DFT results

We ran r2SCAN+D3(BJ) on CsH2I (Pmmn) and found that its calculated band-gap energy is 4.83 eV.
We ran HSE06 on CdCoS2 (P-4m2) (remark: not the ground state) and found that its calculated band-gap energy is 2.08 eV.
We ran LDA on Ba3As6N8O6 (P-3) and found that its calculated band-gap energy is 2.95 eV.
When BaLaPt4 (F-43m) is calculated with r²SCAN, the calculated band-gap energy is 0.00 eV.
We ran rSCAN on Pt5AlP (P4/mmm) and found that its calculated band-gap energy is 0.00 eV.
We ran SCAN+rVV10 on HfSiCSn (P3m1) and found that its calculated band-gap energy is 0.00 eV.
When GeBi4Te7 (P-3m1) (-1.6% uniaxial strain along [11-20]) is calculated with r2SCAN+rVV10, the calculated band-gap energy is 0.77 eV. As measured, unstrained GeBi4Te7 (P-3m1) has a band gap of 0.21 eV (powder, temperature dependence of resistivity in the intrinsic region).
When ordered Sn0.125Si0.875C (P-4m2) is calculated with DD-RSH-CAM, the calculated band-gap energy is 2.13 eV.
When PbCd2SeTe2 (Cm) is calculated with HISS, the calculated band-gap energy is 2.11 eV.
We ran r2SCAN+D4 on ordered Mg0.4Cd0.6S (R3m) (at 2 GPa) and found that its calculated band-gap energy is 2.23 eV.
We ran BEEF-vdW on alpha-AgGaO2 (uniaxial strain ε = +1.5% along [1-100]) and found that its calculated band-gap energy is 0.60 eV. Measurements on unstrained AgGaO2 (R-3m) find an optical gap of 2.38 eV (optical onset).
When In2Ga3P3Te2Se (Pmm2) is calculated with HSE06, the calculated band-gap energy is 1.02 eV.